DFT results

Compound & Space group & System & measured & Functional & Result \\
\hline
RePtS2Te2 & Imm2, orthorhombic & - & - & PBEsol & a-axis lattice constant 6.901 angstrom; cell parameter along the b axis 7.596 angstrom; c 10.57 angstrom; mass density 8.401 g cm⁻³; mean nearest-neighbour distance 2.457 angstrom; minimum first-shell distance around Re 2.321 angstrom \\
ZnIn5 & R32, rhombohedral & -0.5% (0001) biaxial strain & - & r2SCAN & a-axis lattice constant 5.603 angstrom; c 16.30 angstrom; mass density 7.188 g cm⁻³; mean nearest-neighbour distance 3.220 angstrom; minimum first-shell distance around In 3.204 angstrom; longest In–neighbour distance in the first coordination sphere 3.315 angstrom \\
Ca2CuO2Cl2 & I4/mmm, tetragonal & - & a = 3.866, c = 14.975 Å (diffraction) & PBEsol & a-axis lattice constant 3.830 angstrom; c 14.91 angstrom; mass density 3.746 g cm⁻³; mean nearest-neighbour distance 2.307 angstrom; minimum first-shell distance around Ca 2.469 angstrom; longest Ca–neighbour distance in the first coordination sphere 2.469 angstrom \\
Fe3Co2Ni7 & Amm2 & -1% uniaxial strain along [001] & - & PBEsol & a-axis lattice constant 3.485 angstrom; cell parameter along the b axis 14.80 angstrom; c 4.898 angstrom; mass density 9.151 g cm⁻³; mean nearest-neighbour distance 2.443 angstrom; minimum first-shell distance around Fe 2.440 angstrom \\
Hf4TiC2N3 & R3m, rhombohedral & -1.5% uniaxial strain parallel to [0001] & - & r2SCAN & a-axis lattice constant 3.220 angstrom; c 38.35 angstrom; mass density 11.98 g cm⁻³; mean nearest-neighbour distance 2.235 angstrom; minimum first-shell distance around Ti 2.186 angstrom; longest Ti–neighbour distance in the first coordination sphere 2.210 angstrom \\
ordered AlTe0.5Se0.5 & P-6m2, hexagonal & - & - & PBE+D3(BJ) & a-axis lattice constant 3.900 angstrom; c 16.66 angstrom; mass density 3.943 g cm⁻³; mean nearest-neighbour distance 2.547 angstrom; minimum first-shell distance around Se 2.503 angstrom; longest Se–neighbour distance in the first coordination sphere 2.503 angstrom \\
ordered Sn0.375Ge0.625 & P3m1, trigonal & +1.5% uniaxial strain parallel to [11-20] & - & PBEsol & a-axis lattice constant 4.224 angstrom; c 13.98 angstrom; mass density 5.472 g cm⁻³; mean nearest-neighbour distance 2.573 angstrom; minimum first-shell distance around Ge 2.500 angstrom; longest Ge–neighbour distance in the first coordination sphere 2.645 angstrom \\
Mg4As2S & P4/mmm & - & - & PBE & a-axis lattice constant 5.421 angstrom; c 5.290 angstrom; mass density 2.981 g cm⁻³; mean nearest-neighbour distance 2.655 angstrom \\
ordered W0.5Mo0.5S0.75Se1.25 & P3m1, trigonal & - & - & PBE+D3(BJ) & a-axis lattice constant 3.228 angstrom; c 25.04 angstrom; mass density 7.718 g cm⁻³; mean nearest-neighbour distance 2.479 angstrom \\
Y2Hf2O5Se2 & I4/mmm, tetragonal & under an applied pressure of 4 GPa & - & r2SCAN & a-axis lattice constant 3.903 angstrom; c 24.02 angstrom; mass density 7.015 g cm⁻³; mean nearest-neighbour distance 2.244 angstrom; average Hf-site bond length (5 nearest neighbors) 2.010 angstrom \\
Heusler Ni2MnSn & - & - & a = 6.057 Å (Cu2MnAl type) & PBEsol & a-axis lattice constant 5.959 angstrom; mass density 9.133 g cm⁻³; mean nearest-neighbour distance 2.581 angstrom; minimum first-shell distance around Sn 2.581 angstrom; longest Sn–neighbour distance in the first coordination sphere 2.581 angstrom \\
corundum-type In2O3 & R-3c & +1% biaxial strain in the (0001) plane & unstrained In2O3 (corundum type, R-3c): density = 7.31 g/cm³ (calculated from cell); unstrained In2O3 (α, corundum, R-3c): a = 5.487, c = 14.51 Å & PBE & a-axis lattice constant 5.636 angstrom; c 14.62 angstrom; mass density 6.875 g cm⁻³; mean nearest-neighbour distance 2.169 angstrom; minimum first-shell distance around In 2.169 angstrom; longest In–neighbour distance in the first coordination sphere 2.298 angstrom \\
ordered Co2Hf0.5Zr0.5Si2 & C2/m, monoclinic & - & - & PBEsol & a-axis lattice constant 10.24 angstrom; cell parameter along the b axis 3.698 angstrom; c 7.393 angstrom; mass density 7.858 g cm⁻³; mean nearest-neighbour distance 2.343 angstrom; angle β between the conventional lattice vectors a and c 111.2 deg \\
Sr2ZrSnO6 & Fm-3m, cubic & - & - & r2SCAN & a-axis lattice constant 8.214 angstrom; mass density 5.767 g cm⁻³; mean nearest-neighbour distance 2.215 angstrom \\
MnZnSnO4 & Pnma, orthorhombic & - & - & PBE+U & a-axis lattice constant 10.88 angstrom; cell parameter along the b axis 6.347 angstrom; c 5.324 angstrom \\
Fe2Co2N & P4/mmm, tetragonal & -1.2% (001) biaxial strain & - & PBE & a-axis lattice constant 3.738 angstrom; c 3.712 angstrom; mass density 7.796 g cm⁻³; mean nearest-neighbour distance 2.017 angstrom; minimum first-shell distance around Co 1.856 angstrom; longest Co–neighbour distance in the first coordination sphere 2.643 angstrom \\